Relaxed structures from a DFT study of Fe on Li's site in LiNbO3 (R3c)

They can include metastable forms and reference structures, such as a clean host or a free molecule. Learned potentials proposed many of the starting structures, and made any amorphous part.

A periodic cell (1 Fe, 15 Li, 16 Nb and 48 O atoms, net moment 3 μB), relaxed in DD-RSH-CAM with forces of up to 0.25 eV/Å left:
80
Lattice="-5.1376 -8.8986 0 -10.2753 0 0 -5.1376 -2.9662 -9.2559" pbc="T T T"
Li -12.812 -7.389 -9.249
Fe -15.393 -2.979 -9.198
Nb -17.845 -10.345 -8.575
Nb -12.909 -10.323 -8.557
Nb -15.466 -6.058 -8.576
Nb -10.267 -5.932 -8.532
O -14.489 -10.6 -7.665
O -9.322 -10.635 -7.718
O -12.231 -8.858 -7.663
O -9.273 -7.224 -7.661
O -11.902 -6.17 -7.668
O -14.823 -4.423 -7.704
O -9.658 -4.418 -7.655
O -6.705 -2.757 -7.736
O -17.349 -8.851 -7.629
O -14.405 -7.245 -7.646
O -6.789 -6.151 -7.634
O -11.824 -2.791 -7.637
Li -10.226 -8.957 -6.989
Li -12.884 -4.474 -6.996
Li -7.678 -4.438 -6.971
Li -15.407 -8.899 -6.869
Nb -5.101 -2.971 -6.261
Nb -12.841 -7.41 -6.217
Nb -7.708 -7.404 -6.208
Nb -10.282 -2.971 -6.214
O -10.872 -10.351 -5.392
O -13.86 -8.704 -5.351
O -8.724 -8.706 -5.364
O -13.456 -5.895 -5.355
O -6.156 -4.236 -5.384
O -13.78 -3.21 -5.352
O -8.646 -3.174 -5.367
O -16.025 -10.348 -5.349
O -16.367 -7.641 -5.333
O -11.226 -7.637 -5.338
O -8.331 -5.889 -5.341
O -11.271 -4.272 -5.331
Li -12.815 -10.374 -4.658
Li -10.257 -5.934 -4.686
Li -17.97 -10.369 -4.632
Li -5.134 -5.916 -4.633
Nb -15.408 -8.897 -3.9
Nb -10.278 -8.906 -3.933
Nb -12.828 -4.443 -3.915
Nb -7.689 -4.427 -3.943
O -11.899 -9.138 -3.06
O -6.688 -5.713 -3.055
O -9.311 -4.639 -3.07
O -4.124 -1.316 -3.053
O -6.77 -9.13 -3.048
O -14.796 -7.382 -3.029
O -9.65 -7.425 -3.04
O -11.826 -5.741 -3.039
O -4.186 -4.687 -3.042
O -12.229 -2.937 -3.036
O -7.08 -2.905 -3.038
O -9.282 -1.293 -3.027
Li -12.816 -7.45 -2.293
Li -7.659 -7.411 -2.315
Li -5.13 -2.98 -2.33
Li -10.291 -2.937 -2.288
Nb -10.223 -5.91 -1.697
Nb -5.121 -5.897 -1.616
Nb -7.689 -1.52 -1.616
Nb -2.622 -1.466 -1.622
O -6.156 -7.23 -0.77
O -13.484 -8.881 -0.736
O -8.354 -8.86 -0.735
O -11.371 -7.244 -0.686
O -8.632 -6.162 -0.718
O -13.823 -6.14 -0.698
O -5.763 -4.398 -0.732
O -10.921 -4.338 -0.662
O -8.709 -2.77 -0.73
O -3.595 -2.774 -0.729
O -11.251 -1.667 -0.737
O -6.086 -1.699 -0.707
Li -10.29 -8.898 -0.015
Li -2.567 -4.431 -0.013

A periodic cell (1 Fe, 15 Li, 16 Nb and 48 O atoms, charge +6, net moment 3 μB), relaxed in DD-RSH-CAM with forces of up to 0.14 eV/Å left:
80
Lattice="-5.1376 -8.8986 0 -10.2753 0 0 -5.1376 -2.9662 -9.2559" pbc="T T T"
Fe -20.361 -11.786 -9.143
Nb -12.957 -10.204 -8.728
Nb -10.331 -5.893 -8.582
Nb -17.826 -10.293 -8.513
Nb -15.43 -6.07 -8.534
O -14.413 -10.667 -7.71
O -9.283 -10.677 -7.726
O -9.298 -7.27 -7.684
O -11.928 -6.206 -7.702
O -6.806 -6.165 -7.744
O -14.941 -4.313 -7.742
O -12.272 -8.89 -7.645
O -14.449 -7.241 -7.583
O -9.692 -4.458 -7.642
O -11.785 -2.778 -7.638
O -6.716 -2.835 -7.589
O -17.275 -8.866 -7.533
Li -10.359 -9.009 -7.061
Li -7.778 -4.513 -7.096
Li -12.777 -4.487 -6.97
Li -15.28 -9.024 -6.92
Nb -7.932 -7.401 -6.36
Nb -10.322 -2.963 -6.26
Nb -12.845 -7.388 -6.221
Nb -5.076 -3.028 -6.092
O -10.903 -10.379 -5.395
O -15.961 -10.318 -5.389
O -13.394 -5.853 -5.362
O -8.283 -5.897 -5.358
O -8.588 -3.18 -5.371
O -8.736 -8.69 -5.345
O -13.923 -8.637 -5.331
O -11.222 -7.663 -5.328
O -16.369 -7.492 -5.274
O -11.239 -4.231 -5.29
O -13.712 -3.174 -5.283
O -6.042 -4.31 -5.192
Li -17.922 -10.263 -4.788
Li -12.855 -10.304 -4.767
Li -15.23 -5.919 -4.684
Li -10.271 -5.918 -4.681
Nb -7.799 -4.315 -4.063
Nb -10.377 -8.84 -3.967
Nb -15.388 -8.946 -3.87
Nb -12.803 -4.408 -3.896
O -11.949 -9.153 -3.055
O -6.808 -9.164 -3.132
O -9.297 -4.721 -3.064
O -4.209 -1.34 -3.059
O -14.862 -7.386 -2.978
O -9.704 -7.417 -3.011
O -11.797 -5.748 -3.001
O -4.149 -4.757 -3.01
O -7.133 -2.956 -2.981
O -9.311 -1.331 -2.976
O -6.79 -5.832 -2.911
O -12.19 -2.954 -2.936
Li -7.769 -7.516 -2.512
Li -10.231 -3.058 -2.455
Li -12.862 -7.463 -2.388
Li -5.228 -3.086 -2.385
Nb -2.824 -1.464 -1.804
Nb -10.343 -5.926 -1.682
Nb -5.002 -5.924 -1.566
Nb -7.7 -1.533 -1.629
O -8.269 -8.858 -0.773
O -8.611 -6.115 -0.765
O -5.757 -4.452 -0.764
O -10.848 -4.366 -0.752
O -13.509 -8.844 -0.718
O -11.256 -7.209 -0.676
O -8.778 -2.705 -0.679
O -3.603 -2.744 -0.729
O -6.108 -1.724 -0.697
O -11.199 -1.477 -0.667
O -5.991 -7.336 -0.57
O -13.712 -6.123 -0.648
Li -2.579 -4.319 -0.152
Li -7.654 -4.363 -0.091
Li -5.095 -0.018 -0.016

A periodic cell (1 Fe, 15 Li, 16 Nb and 48 O atoms, charge -3, net moment 4 μB), relaxed in DD-RSH-CAM with forces of up to 0.20 eV/Å left:
80
Lattice="-5.1376 -8.8986 0 -10.2753 0 0 -5.1376 -2.9662 -9.2559" pbc="T T T"
Li -10.22 -2.994 -9.254
Li -12.776 -7.406 -9.242
Fe -5.163 -2.973 -9.227
Nb -17.896 -10.422 -8.629
Nb -12.869 -10.393 -8.631
Nb -15.38 -6.04 -8.635
Nb -10.264 -5.988 -8.595
O -9.403 -10.629 -7.728
O -6.789 -6.179 -7.678
O -6.741 -2.789 -7.675
O -14.563 -10.58 -7.586
O -17.446 -8.899 -7.574
O -12.249 -8.801 -7.583
O -14.452 -7.252 -7.63
O -9.304 -7.259 -7.646
O -11.995 -6.141 -7.586
O -14.866 -4.42 -7.618
O -9.706 -4.362 -7.561
O -11.894 -2.8 -7.634
Li -10.294 -8.968 -7.051
Li -12.845 -4.503 -6.957
Li -7.708 -4.496 -7.005
Li -15.4 -8.942 -6.869
Nb -12.766 -7.411 -6.304
Nb -7.649 -7.408 -6.319
Nb -5.086 -2.968 -6.277
Nb -10.186 -2.938 -6.313
O -10.895 -10.31 -5.367
O -16.353 -7.624 -5.351
O -8.323 -5.845 -5.361
O -16.05 -10.314 -5.322
O -13.868 -8.665 -5.315
O -11.226 -7.597 -5.279
O -13.476 -5.85 -5.319
O -11.301 -4.213 -5.275
O -6.148 -4.176 -5.28
O -13.788 -3.139 -5.343
O -8.646 -3.14 -5.302
O -8.724 -8.607 -5.242
Li -12.794 -10.342 -4.665
Li -10.223 -5.893 -4.731
Li -17.907 -10.37 -4.645
Li -15.333 -5.938 -4.648
Nb -15.395 -8.925 -3.96
Nb -10.234 -8.928 -4.014
Nb -12.784 -4.489 -3.994
Nb -7.689 -4.512 -4.006
O -6.702 -5.768 -3.057
O -4.205 -4.663 -3.055
O -11.917 -9.161 -3.027
O -6.763 -9.104 -3.046
O -14.795 -7.377 -3.035
O -11.866 -5.749 -3
O -9.35 -4.7 -3.033
O -12.25 -2.93 -3.018
O -9.292 -1.294 -3.013
O -4.132 -1.329 -3.035
O -9.728 -7.423 -2.924
O -7.154 -2.965 -2.945
Li -12.856 -7.499 -2.357
Li -10.269 -2.985 -2.35
Li -5.148 -3.032 -2.374
Li -7.65 -7.467 -2.346
Nb -10.206 -5.939 -1.715
Nb -5.088 -5.889 -1.675
Nb -7.621 -1.506 -1.7
Nb -2.614 -1.507 -1.667
O -8.358 -8.879 -0.767
O -6.118 -7.195 -0.752
O -5.789 -4.413 -0.774
O -13.471 -8.819 -0.744
O -13.798 -6.115 -0.724
O -8.631 -6.14 -0.713
O -10.891 -4.368 -0.729
O -3.521 -2.771 -0.683
O -6.056 -1.695 -0.709
O -11.222 -1.634 -0.733
O -11.298 -7.137 -0.619
O -8.734 -2.696 -0.645
Li -12.793 -4.449 -0.03

A periodic cell (16 Li, 16 Nb and 48 O atoms), relaxed in DD-RSH-CAM with forces of up to 0.16 eV/Å left:
80
Lattice="-5.1376 -8.8986 0 -10.2753 0 0 -5.1376 -2.9662 -9.2559" pbc="T T T"
Nb -17.982 -10.383 -8.557
Nb -12.843 -10.379 -8.56
Nb -15.412 -5.931 -8.555
Nb -10.269 -5.932 -8.552
O -14.466 -10.626 -7.681
O -9.33 -10.621 -7.682
O -17.373 -8.867 -7.678
O -12.241 -8.864 -7.677
O -14.398 -7.219 -7.677
O -9.267 -7.224 -7.673
O -11.89 -6.173 -7.677
O -6.757 -6.174 -7.678
O -14.803 -4.416 -7.674
O -9.66 -4.42 -7.671
O -11.833 -2.775 -7.681
O -6.692 -2.771 -7.684
Li -15.41 -8.901 -6.951
Li -7.696 -4.452 -6.95
Li -12.841 -4.441 -6.953
Li -10.287 -8.893 -6.936
Nb -12.847 -7.415 -6.241
Nb -7.707 -7.418 -6.239
Nb -10.276 -2.962 -6.242
Nb -5.137 -2.964 -6.244
O -16.026 -10.348 -5.367
O -10.885 -10.345 -5.372
O -13.864 -8.705 -5.37
O -8.718 -8.707 -5.363
O -16.368 -7.654 -5.358
O -11.227 -7.658 -5.365
O -13.455 -5.897 -5.366
O -8.313 -5.897 -5.364
O -11.293 -4.255 -5.368
O -6.155 -4.254 -5.371
O -13.796 -3.197 -5.358
O -8.659 -3.198 -5.356
Li -17.981 -10.385 -4.648
Li -12.843 -10.381 -4.644
Li -10.275 -5.926 -4.638
Li -5.138 -5.923 -4.636
Nb -15.412 -8.897 -3.923
Nb -10.274 -8.899 -3.926
Nb -12.842 -4.451 -3.929
Nb -7.705 -4.447 -3.929
O -11.898 -9.136 -3.054
O -6.758 -9.143 -3.05
O -9.668 -7.379 -3.052
O -6.693 -5.736 -3.052
O -9.327 -4.684 -3.054
O -4.19 -4.691 -3.054
O -12.236 -2.933 -3.052
O -7.096 -2.931 -3.052
O -14.802 -7.385 -3.048
O -11.832 -5.738 -3.047
O -9.267 -1.293 -3.046
O -4.132 -1.289 -3.048
Li -12.838 -7.414 -2.321
Li -7.706 -7.412 -2.324
Li -10.275 -2.971 -2.341
Li -5.138 -2.973 -2.324
Nb -10.274 -5.931 -1.614
Nb -5.14 -5.928 -1.614
Nb -7.708 -1.485 -1.61
Nb -2.572 -1.483 -1.614
O -13.456 -8.865 -0.738
O -8.319 -8.863 -0.737
O -11.291 -7.223 -0.745
O -6.157 -7.221 -0.743
O -13.796 -6.167 -0.733
O -8.659 -6.165 -0.735
O -10.885 -4.412 -0.741
O -5.751 -4.414 -0.743
O -8.719 -2.774 -0.735
O -3.586 -2.775 -0.739
O -11.231 -1.721 -0.731
O -6.09 -1.717 -0.728
Li -10.276 -8.893 -0.017
Li -5.139 -8.889 -0.003
Li -12.841 -4.453 -0.011
Li -7.708 -4.45 -0.018

A periodic cell (1 Fe, 15 Li, 16 Nb and 48 O atoms, charge +5, net moment 6 μB), relaxed in HSE06 with forces of up to 0.13 eV/Å left:
80
Lattice="-5.1376 -8.8986 0 -10.2753 0 0 -5.1376 -2.9662 -9.2559" pbc="T T T"
Li -12.863 -7.302 -9.251
Li -7.755 -7.392 -9.241
Nb -17.679 -10.341 -8.68
Nb -13.009 -10.182 -8.656
Nb -15.478 -6.006 -8.597
Nb -10.302 -6.016 -8.571
O -9.32 -10.785 -7.772
O -14.892 -4.232 -7.756
O -17.32 -8.873 -7.654
O -9.264 -7.25 -7.656
O -11.9 -6.154 -7.652
O -6.774 -6.167 -7.66
O -9.617 -4.419 -7.683
O -11.837 -2.816 -7.671
O -14.493 -10.552 -7.616
O -12.233 -8.851 -7.647
O -14.4 -7.147 -7.648
O -6.786 -2.83 -7.58
Li -7.719 -4.574 -6.959
Li -12.816 -4.445 -6.985
Li -15.346 -8.742 -6.911
Li -10.397 -8.755 -6.809
Nb -10.165 -3.15 -6.344
Nb -7.732 -7.454 -6.209
Nb -12.86 -7.382 -6.188
Nb -5.15 -3.03 -6.095
O -10.923 -10.361 -5.386
O -13.901 -8.698 -5.373
O -8.754 -8.746 -5.363
O -16.354 -7.727 -5.362
O -8.602 -3.216 -5.369
O -16.142 -10.425 -5.278
O -11.21 -7.641 -5.336
O -13.46 -5.86 -5.321
O -8.307 -5.907 -5.33
O -6.097 -4.366 -5.26
O -11.247 -4.25 -5.32
O -13.763 -3.175 -5.301
Li -10.259 -5.962 -4.763
Li -12.924 -10.363 -4.701
Li -7.774 -10.338 -4.625
Li -15.355 -5.985 -4.629
Nb -10.298 -8.869 -3.901
Nb -15.409 -8.849 -3.878
Nb -7.65 -4.51 -3.902
Nb -12.844 -4.392 -3.9
O -9.273 -1.312 -3.085
O -11.919 -9.121 -3.041
O -6.765 -9.098 -3.018
O -9.649 -7.359 -3.029
O -14.777 -7.34 -2.996
O -11.844 -5.756 -2.993
O -9.351 -4.658 -3.025
O -4.179 -4.68 -2.971
O -7.07 -2.954 -3.026
O -12.189 -2.911 -3.011
O -4.12 -1.289 -3.023
O -6.724 -5.787 -2.948
Li -7.716 -7.459 -2.461
Li -12.858 -7.448 -2.451
Li -10.258 -2.878 -2.452
Li -5.113 -2.955 -2.313
Nb -10.299 -5.822 -1.767
Nb -7.666 -1.567 -1.67
Nb -5.072 -5.905 -1.593
Nb -2.646 -1.445 -1.624
O -13.546 -8.855 -0.76
O -11.205 -7.272 -0.753
O -8.331 -8.82 -0.712
O -13.777 -6.163 -0.652
O -8.645 -6.083 -0.716
O -10.922 -4.375 -0.712
O -5.771 -4.417 -0.699
O -3.57 -2.768 -0.72
O -8.737 -2.747 -0.727
O -6.082 -1.717 -0.728
O -11.183 -1.56 -0.696
O -6.034 -7.341 -0.599
Fe -15.324 -8.917 -0.064
Li -5.082 -0.107 -0.145

A periodic cell (1 Fe, 15 Li, 16 Nb and 48 O atoms, charge +5, net moment 2 μB), relaxed in HSE06 with forces of up to 0.16 eV/Å left:
80
Lattice="-5.1376 -8.8986 0 -10.2753 0 0 -5.1376 -2.9662 -9.2559" pbc="T T T"
Fe -5.134 -2.955 -9.019
Nb -17.828 -10.377 -8.596
Nb -12.933 -10.263 -8.582
Nb -15.468 -6.034 -8.612
Nb -10.298 -6.017 -8.578
O -9.418 -10.706 -7.801
O -14.824 -4.278 -7.804
O -6.569 -2.804 -7.801
O -12.223 -8.845 -7.663
O -9.259 -7.246 -7.664
O -11.889 -6.153 -7.654
O -6.767 -6.184 -7.677
O -9.595 -4.423 -7.69
O -11.812 -2.815 -7.685
O -14.448 -10.568 -7.59
O -17.362 -8.919 -7.619
O -14.4 -7.158 -7.649
Li -7.636 -4.518 -7.03
Li -12.824 -4.439 -7
Li -10.331 -8.855 -6.919
Li -15.356 -8.787 -6.933
Nb -10.159 -3.169 -6.352
Nb -7.747 -7.452 -6.2
Nb -12.848 -7.374 -6.186
Nb -5.142 -2.954 -6.11
O -13.886 -8.689 -5.37
O -16.358 -7.729 -5.366
O -8.614 -3.221 -5.357
O -16.121 -10.419 -5.29
O -10.954 -10.342 -5.323
O -8.763 -8.738 -5.346
O -11.21 -7.636 -5.314
O -8.313 -5.913 -5.31
O -13.45 -5.843 -5.338
O -11.251 -4.25 -5.322
O -6.114 -4.312 -5.326
O -13.767 -3.141 -5.316
Li -12.937 -10.37 -4.702
Li -15.366 -5.96 -4.69
Li -10.262 -5.947 -4.69
Li -7.759 -10.322 -4.628
Nb -10.346 -8.864 -3.897
Nb -15.405 -8.835 -3.877
Nb -7.675 -4.519 -3.905
Nb -12.802 -4.389 -3.9
O -9.283 -1.32 -3.1
O -11.944 -9.085 -2.981
O -6.774 -9.089 -3.035
O -9.672 -7.372 -2.997
O -14.743 -7.326 -3.033
O -6.703 -5.784 -2.971
O -11.817 -5.721 -3.006
O -9.323 -4.707 -3.005
O -4.175 -4.661 -2.983
O -12.17 -2.899 -3
O -7.092 -2.938 -3.009
O -4.132 -1.276 -2.997
Li -10.234 -2.945 -2.476
Li -12.836 -7.384 -2.421
Li -7.733 -7.436 -2.438
Li -5.131 -2.946 -2.34
Nb -10.28 -5.91 -1.683
Nb -7.722 -1.592 -1.677
Nb -5.022 -5.891 -1.646
Nb -2.66 -1.405 -1.649
O -8.753 -2.808 -0.765
O -8.354 -8.823 -0.718
O -11.32 -7.263 -0.746
O -8.623 -6.158 -0.71
O -13.753 -6.139 -0.708
O -10.918 -4.373 -0.732
O -5.755 -4.434 -0.704
O -3.547 -2.744 -0.723
O -6.145 -1.704 -0.714
O -13.793 -8.909 -0.64
O -5.933 -7.458 -0.625
O -11.111 -1.396 -0.619
Li -5.147 -0.065 -0.139
Li -7.697 -4.402 -0.024
Li -2.61 -4.413 -0.015

A periodic cell (1 Fe, 15 Li, 16 Nb and 48 O atoms, charge +4, net moment 5 μB), relaxed in HSE06 with forces of up to 0.13 eV/Å left:
80
Lattice="-5.1376 -8.8986 0 -10.2753 0 0 -5.1376 -2.9662 -9.2559" pbc="T T T"
Li -7.795 -7.392 -9.231
Li -12.812 -7.287 -9.245
Li -10.181 -3.067 -9.24
Nb -17.688 -10.325 -8.693
Nb -12.985 -10.184 -8.68
Nb -15.48 -6.022 -8.589
Nb -10.278 -5.934 -8.521
O -9.323 -10.784 -7.783
O -14.898 -4.241 -7.762
O -14.462 -10.604 -7.671
O -17.334 -8.853 -7.667
O -12.226 -8.856 -7.651
O -9.262 -7.236 -7.653
O -11.92 -6.166 -7.667
O -6.789 -6.138 -7.665
O -9.675 -4.398 -7.655
O -11.858 -2.792 -7.66
O -14.424 -7.168 -7.64
O -6.782 -2.837 -7.58
Li -12.768 -4.456 -6.993
Li -7.819 -4.517 -6.953
Li -15.406 -8.895 -6.803
Li -10.381 -8.716 -6.832
Nb -12.86 -7.385 -6.2
Nb -7.716 -7.429 -6.208
Nb -10.254 -2.978 -6.196
Nb -5.146 -3.037 -6.1
O -10.917 -10.365 -5.391
O -16.028 -10.343 -5.362
O -13.872 -8.703 -5.362
O -8.738 -8.736 -5.363
O -16.36 -7.649 -5.353
O -8.608 -3.203 -5.355
O -11.208 -7.644 -5.345
O -13.474 -5.873 -5.329
O -8.327 -5.884 -5.332
O -11.276 -4.279 -5.315
O -13.758 -3.169 -5.303
O -6.089 -4.36 -5.248
Li -10.268 -5.943 -4.809
Li -12.885 -10.366 -4.69
Li -17.954 -10.325 -4.676
Li -15.363 -6.026 -4.615
Nb -15.418 -8.912 -3.913
Nb -10.282 -8.874 -3.911
Nb -7.669 -4.505 -3.914
Nb -12.827 -4.405 -3.92
O -11.909 -9.127 -3.053
O -6.788 -9.137 -3.06
O -14.815 -7.377 -3.023
O -9.64 -7.366 -3.033
O -11.848 -5.775 -2.992
O -6.743 -5.783 -2.952
O -4.18 -4.702 -2.984
O -9.36 -4.649 -3.023
O -7.068 -2.953 -3.024
O -12.199 -2.944 -2.99
O -9.263 -1.309 -3.045
O -4.132 -1.306 -3.023
Li -12.899 -7.464 -2.495
Li -7.702 -7.474 -2.491
Li -10.265 -2.876 -2.409
Li -5.116 -2.977 -2.284
Nb -10.296 -5.835 -1.771
Nb -7.658 -1.57 -1.665
Nb -5.081 -5.889 -1.614
Nb -2.651 -1.452 -1.638
O -13.533 -8.856 -0.761
O -8.323 -8.829 -0.731
O -11.188 -7.269 -0.741
O -13.776 -6.175 -0.668
O -8.637 -6.081 -0.731
O -10.917 -4.379 -0.72
O -5.761 -4.435 -0.708
O -3.576 -2.77 -0.714
O -8.726 -2.746 -0.712
O -6.072 -1.716 -0.723
O -11.181 -1.568 -0.714
O -6.033 -7.36 -0.609
Fe -10.178 -0.03 -0.08

A periodic cell (1 Fe, 15 Li, 16 Nb and 48 O atoms, charge +3, net moment 4 μB), relaxed in HSE06 with forces of up to 0.12 eV/Å left:
80
Lattice="-5.1376 -8.8986 0 -10.2753 0 0 -5.1376 -2.9662 -9.2559" pbc="T T T"
Fe -5.143 -2.962 -9.086
Nb -17.838 -10.372 -8.61
Nb -15.468 -6.048 -8.616
Nb -12.917 -10.331 -8.524
Nb -10.275 -5.922 -8.526
O -9.428 -10.706 -7.841
O -14.852 -4.274 -7.829
O -12.233 -8.842 -7.677
O -9.254 -7.232 -7.673
O -11.911 -6.153 -7.665
O -6.777 -6.146 -7.679
O -9.656 -4.396 -7.659
O -11.842 -2.802 -7.664
O -6.718 -2.781 -7.653
O -14.495 -10.583 -7.638
O -17.38 -8.892 -7.648
O -14.43 -7.182 -7.646
Li -10.279 -8.873 -7.026
Li -7.726 -4.459 -6.967
Li -12.815 -4.441 -6.991
Li -15.425 -8.892 -6.839
Nb -12.84 -7.387 -6.207
Nb -7.731 -7.414 -6.209
Nb -10.259 -2.976 -6.195
Nb -5.16 -2.968 -6.139
O -16.036 -10.35 -5.351
O -13.857 -8.705 -5.372
O -8.734 -8.732 -5.363
O -16.358 -7.648 -5.366
O -10.923 -10.339 -5.331
O -11.207 -7.624 -5.326
O -13.473 -5.868 -5.348
O -8.334 -5.889 -5.328
O -11.283 -4.281 -5.313
O -6.113 -4.317 -5.32
O -13.779 -3.16 -5.349
O -8.635 -3.201 -5.33
Li -12.891 -10.382 -4.65
Li -17.959 -10.336 -4.673
Li -15.381 -5.991 -4.679
Li -10.263 -5.923 -4.693
Nb -15.41 -8.898 -3.919
Nb -10.308 -8.868 -3.929
Nb -7.681 -4.487 -3.897
Nb -12.788 -4.426 -3.912
O -6.781 -9.115 -3.061
O -14.777 -7.37 -3.058
O -9.252 -1.312 -3.063
O -11.9 -9.108 -3.022
O -9.656 -7.357 -3.019
O -6.723 -5.79 -2.972
O -11.84 -5.745 -3.01
O -9.335 -4.682 -3.01
O -4.197 -4.676 -3.004
O -12.192 -2.925 -2.996
O -7.068 -2.945 -3.03
O -4.124 -1.281 -3.014
Li -10.233 -2.953 -2.453
Li -12.857 -7.431 -2.393
Li -7.712 -7.446 -2.413
Li -5.138 -2.948 -2.322
Nb -10.234 -5.928 -1.657
Nb -5.044 -5.876 -1.667
Nb -2.655 -1.422 -1.658
Nb -7.705 -1.537 -1.63
O -13.555 -8.891 -0.718
O -8.352 -8.826 -0.731
O -11.274 -7.251 -0.725
O -13.755 -6.157 -0.736
O -8.623 -6.156 -0.725
O -5.745 -4.465 -0.7
O -10.919 -4.371 -0.743
O -8.726 -2.798 -0.741
O -3.547 -2.75 -0.721
O -6.083 -1.727 -0.726
O -11.139 -1.43 -0.663
O -5.968 -7.469 -0.644
Li -7.653 -4.411 -0.009
Li -2.64 -4.437 -0.016
Li -5.135 -0.065 -0.006

A periodic cell (1 Fe, 15 Li, 16 Nb and 48 O atoms, charge +7, net moment 4 μB), relaxed in DD-RSH-CAM with forces of up to 0.19 eV/Å left:
80
Lattice="-5.1376 -8.8986 0 -10.2753 0 0 -5.1376 -2.9662 -9.2559" pbc="T T T"
Fe -10.379 -11.707 -9.225
Li -12.858 -7.313 -9.249
Nb -13.103 -10.171 -8.686
Nb -15.502 -6.133 -8.709
Nb -10.358 -5.925 -8.642
Nb -17.838 -10.327 -8.488
O -9.38 -10.818 -7.737
O -9.258 -7.259 -7.692
O -14.382 -7.198 -7.715
O -11.872 -6.217 -7.65
O -11.846 -2.827 -7.71
O -6.673 -2.717 -7.734
O -14.552 -10.574 -7.624
O -12.271 -8.95 -7.614
O -6.711 -6.202 -7.622
O -9.621 -4.458 -7.648
O -17.283 -8.915 -7.479
O -14.765 -4.421 -7.537
Li -10.432 -8.892 -6.97
Li -15.298 -8.844 -7.048
Li -7.601 -4.562 -6.884
Li -12.754 -4.506 -6.932
Nb -7.923 -7.422 -6.374
Nb -10.153 -3.153 -6.354
Nb -12.883 -7.352 -6.196
Nb -5.026 -2.916 -6.05
O -14.04 -8.639 -5.397
O -8.297 -5.892 -5.359
O -13.444 -5.832 -5.356
O -6.086 -4.252 -5.367
O -8.617 -3.225 -5.372
O -16.109 -10.417 -5.272
O -10.918 -10.311 -5.304
O -8.764 -8.66 -5.323
O -11.303 -7.665 -5.283
O -11.274 -4.214 -5.326
O -16.381 -7.579 -5.188
O -13.731 -3.084 -5.184
Li -12.928 -10.375 -4.937
Li -10.341 -5.953 -4.72
Li -15.349 -5.841 -4.678
Li -7.712 -10.208 -4.575
Nb -7.696 -4.592 -3.954
Nb -10.323 -8.899 -3.891
Nb -12.785 -4.355 -3.885
Nb -15.31 -8.884 -3.813
O -9.204 -1.379 -3.074
O -6.705 -9.129 -3.011
O -9.665 -7.365 -2.979
O -6.642 -5.788 -3.049
O -11.789 -5.735 -3.042
O -9.283 -4.694 -3.025
O -4.12 -4.723 -2.976
O -6.997 -3.011 -3.015
O -4.095 -1.231 -2.993
O -11.905 -9.105 -2.931
O -14.694 -7.447 -2.873
O -12.171 -2.921 -2.933
Li -7.642 -7.458 -2.474
Li -12.785 -7.363 -2.51
Li -10.224 -3.005 -2.546
Li -4.993 -2.999 -2.386
Nb -10.335 -5.99 -1.754
Nb -7.615 -1.727 -1.822
Nb -5.065 -5.885 -1.615
Nb -2.609 -1.416 -1.589
O -10.942 -4.385 -0.766
O -13.639 -8.926 -0.672
O -8.349 -8.812 -0.686
O -6.15 -7.253 -0.711
O -11.34 -7.196 -0.698
O -8.701 -6.034 -0.694
O -5.727 -4.409 -0.707
O -8.733 -2.686 -0.709
O -3.559 -2.738 -0.73
O -6.09 -1.736 -0.689
O -13.822 -6.214 -0.606
O -11.201 -1.494 -0.534
Li -10.358 -8.938 -0.179
Li -2.663 -4.42 -0.236

A periodic cell (1 Fe, 15 Li, 16 Nb and 48 O atoms, charge +6, net moment 1 μB), relaxed in DD-RSH-CAM with forces of up to 0.16 eV/Å left:
80
Lattice="-5.1376 -8.8986 0 -10.2753 0 0 -5.1376 -2.9662 -9.2559" pbc="T T T"
Nb -17.656 -10.282 -8.684
Nb -12.96 -10.194 -8.704
Nb -15.485 -6.037 -8.586
Nb -10.335 -5.883 -8.588
O -9.283 -10.798 -7.753
O -14.928 -4.252 -7.751
O -14.425 -10.649 -7.702
O -9.306 -7.261 -7.675
O -11.92 -6.182 -7.689
O -6.809 -6.174 -7.704
O -9.696 -4.437 -7.65
O -17.29 -8.869 -7.602
O -12.279 -8.866 -7.638
O -14.44 -7.162 -7.626
O -11.828 -2.784 -7.633
O -6.773 -2.845 -7.548
Li -7.813 -4.515 -7.155
Li -12.855 -4.485 -7.027
Li -15.268 -9 -6.921
Li -10.499 -8.786 -6.831
Nb -7.93 -7.405 -6.367
Nb -10.368 -2.963 -6.265
Nb -12.86 -7.361 -6.22
Nb -5.119 -3.072 -6.076
O -10.886 -10.384 -5.406
O -15.978 -10.322 -5.383
O -8.747 -8.706 -5.367
O -13.959 -8.62 -5.361
O -8.601 -3.184 -5.363
O -11.25 -7.681 -5.349
O -16.38 -7.508 -5.274
O -8.303 -5.92 -5.343
O -13.413 -5.839 -5.345
O -11.242 -4.238 -5.283
O -13.754 -3.191 -5.28
O -6.066 -4.364 -5.169
Li -12.85 -10.249 -4.779
Li -10.304 -5.98 -4.758
Li -7.676 -10.284 -4.694
Li -15.231 -5.959 -4.647
Nb -7.779 -4.297 -4.094
Nb -15.385 -8.947 -3.885
Nb -10.287 -8.911 -3.909
Nb -12.815 -4.404 -3.886
O -11.915 -9.165 -3.072
O -6.781 -9.142 -3.116
O -14.859 -7.377 -2.987
O -9.686 -7.383 -3.031
O -11.808 -5.753 -2.99
O -4.147 -4.759 -2.968
O -9.304 -4.685 -3.038
O -7.096 -2.976 -3
O -12.203 -2.942 -2.971
O -9.259 -1.311 -3.004
O -4.126 -1.292 -3.023
O -6.795 -5.838 -2.887
Li -12.851 -7.467 -2.553
Li -7.772 -7.551 -2.51
Li -10.276 -2.902 -2.355
Li -5.125 -3.031 -2.345
Nb -10.255 -5.846 -1.782
Nb -5.016 -5.935 -1.553
Nb -7.669 -1.553 -1.647
Nb -2.628 -1.464 -1.647
O -8.276 -8.819 -0.767
O -8.605 -6.096 -0.752
O -13.482 -8.86 -0.729
O -11.165 -7.236 -0.7
O -5.752 -4.468 -0.739
O -10.864 -4.37 -0.743
O -8.719 -2.714 -0.694
O -3.575 -2.738 -0.71
O -6.063 -1.729 -0.716
O -11.176 -1.556 -0.717
O -5.979 -7.365 -0.551
O -13.721 -6.161 -0.611
Li -2.604 -4.364 -0.124
Fe -10.134 -0.062 -0.052
Li -4.998 -0.064 -0.065
Li -7.683 -4.347 -0.042
